First-principles data

crystal  case  theory  volume [Å³/atom]  experiment
zinc-blende cadmium(II) telluride  (001) in-plane biaxial strain of +1%  bond-order (force field)  34  unstrained CdTe (F-43m): volume = 34.01 Å³/atom (diffraction)